First-principles data

crystal, symmetry, system, experimental value, theory, remark, result
alpha-Zn3P2, P42/nmc, -, "formation enthalpy -160 kJ/mol (298 K, thermochemical tables)", HSE06+D3, -, ΔHf -0.2 eV atom⁻¹
DyVO4, I41/amd, on the r2SCAN structure, "band gap 3.72 eV (powder, diffuse reflectance)", CAM-B3LYP, 4f levels left out, theoretical min. direct gap 7.63 eV
Cu2CdSiS4, Pmn21, -, volume 19.24 Å³/atom (diffraction), vdW-DF2, -, mean atomic volume 21 A^3/atom
Ca12Al14O33, I-4, -, -, PBEsol, -, mean atomic volume 14 A^3/atom